formula, space group, system, theory, remark, result, measured
MnPd2Al, "I4/mmm, #139", in the unit cell of MnPd2Ga, r2SCAN, -, average DOS within approximately ±0.2 eV of the Fermi level 0.400 states/eV per atom; average electron speed at the Fermi level 5.958 10⁵ m/s; spin polarization around the Fermi energy -17.26 %; largest on-site spin moment 3.929 μ_B, "unstrained MnPd2Al (cubic, Pm-3m): ordered moment = 4.4 μB (for Mn, 4.2 K)"
Zr4CoPdP2, Pm, -, PET-OMat-S (machine-learned potential), -, heat of formation -0.97 eV/atom, -
KAgPtF6, P312, -, HSE06, -, computed Eg 3.96 eV, -
Be2Si2P3As, "Pm, #6", P1 atomic arrangement with 50% mixed pairs, r²SCAN+rVV10, doubtful: it includes the strain energy of another functional's geometry, energy relative to the C2 ordering 80.78 meV per atom, -
CdY, Pm-3m, -, PET-OMat-S (machine-learned potential), -, volume 26.4 Å³/atom, volume = 25.72 Å³/atom (diffraction)
Mg2Zr2Sc, "I4/mmm, #139", -, PBEsol, -, C33 87.52 GPa; C44 54.69 GPa; Hill-averaged Poisson ratio 0.271; longitudinal wave speed cL in a polycrystal 5.169 km/s; vt (polycrystal) 2.896 km/s; θD from elastic constants 342.1 K, -
Nb4ZrFe5, "P4/mmm, #123", pressurized to 6 GPa, PET-OMat-S (machine-learned potential), -, volume 14.3 Å³/atom, -
TiCu5, "F-43m, #216", -, PBEsol, -, bulk modulus B0 162 GPa, -
CeRuBiO, P4/nmm, -, MS1, -, heat of formation -1.50 eV/atom, -
Cd6ZnS2Se5, "R3m, #160", -, PET-OMat-S (machine-learned potential), -, heat of formation -0.63 eV/atom, -
SrGe2P2, "R-3m, #166", [0001] axis strained uniaxially by +0.75%, LDA, -, average DOS within approximately ±0.2 eV of the Fermi level 0.072 states/eV per atom, -
Ga2In2P3As, "Cc, #9", -, PET-OMAD-S (machine-learned potential), -, heat of formation -0.26 eV/atom, -
CaLu2O4, "Fd-3m, #227", -, PBEsol+D3, doubtful: it includes the strain energy of another functional's geometry, heat of formation -3.44 eV/atom, -
Y4SnPTe2, "Imma, #74", -, r2SCAN, -, volume 28.2 Å³/atom, -
TiAgGa, "P6_3/mmc, #194", (0001)-plane biaxial strain: +0.5%, SevenNet-0 (machine-learned potential), -, volume 17.0 Å³/atom, -
SrNbO3, "Pm-3m, #221", in the unit cell of SrRuO3, PBEsol, -, average DOS within approximately ±0.2 eV of the Fermi level 0.211 states/eV per atom, -
Fe4Co3Pd, "I4/mmm, #139", -, BEEF-vdW, doubtful: it includes the strain energy of another functional's geometry, heat of formation 0.02 eV/atom, -
Zr2IrRu3, "R-3m, #166", (0001)-plane biaxial strain: +1.5%, PBEsol, "doubtful: the average over energy may be far from the value at the Fermi level itself, and can even change the other way", average DOS within approximately ±0.2 eV of the Fermi level 1.178 states/eV per atom, -
layered perovskite strontium pyroniobate, "Cmc2_1, #36", [100] axis strained uniaxially by -1%, r2SCAN, -, d_max from Sr to its first coordination shell 3.063 Å; average transverse strain 0.414 %, -
Sc2PtAl4Ge2, "I4/mmm, #139", -, PBEsol, -, volume 17.7 Å³/atom, -
LiMgBN2, I-4m2, -, PET-OMAD-S (machine-learned potential), -, bulk modulus B0 80 GPa, -
copper vanadium selenide, "P-43m, #215", initialized in the P-43m phase, r2SCAN, -, energy per atom referenced to the Imm2 structure -147.4 meV per atom, -
NaMgYI6, "P312, #149", -, AM05, doubtful, mh* (harmonic average over directions) 0.956 m₀, -
W5Mo7, "P2/m, #10", (001)-plane biaxial strain: +2%, WC, -, average DOS within approximately ±0.4 eV of the Fermi level 0.576 states/eV per atom, -
HfMnCoRh, "F-43m, #216", -, PBEsol, -, net magnetic moment μ 1.21 μB per atom, -
Ru2P2SeS, "P-1, #2", P-1 atomic arrangement with 36% mixed pairs, PET-OMAD-S (machine-learned potential), -, heat of formation -0.61 eV/atom, -
trilayer nickelate La438, -, pressurized to 8 GPa, BEEF-vdW, -, average DOS within approximately ±0.4 eV of the Fermi level 0.246 states/eV per atom, -
Rb2SCl4Br2, I4/mmm, -, PET-OMat-S (machine-learned potential), -, C44 6.60 GPa; Hill-averaged Poisson ratio 0.223; longitudinal wave speed cL in a polycrystal 2.328 km/s; vt (polycrystal) 1.389 km/s; θD from elastic constants 145.5 K, -
Cd4STe3, "P3m1, #156", -, PBEsol, -, "mass density 5.633 g/cm^3; average nearest-neighbor distance 2.704 Å; lattice parameter a 4.480 Å; lattice parameter c 14.66 Å; ⟨dNN⟩ (Cd site, 4-fold coordination) 2.750 Å", -
Cd4S2SeTe, "P-4m2, #115", -, HSE06, doubtful: it includes the strain energy of another functional's geometry, heat of formation -0.68 eV/atom, -
Rb3KCa2Pb2, Pm, -, MS0, -, computed Eg 0.00 eV, -
VHfS4, "I-4, #82", alternating spin-up and spin-down (101) planes, HSE06, -, largest on-site spin moment 1.028 μ_B, -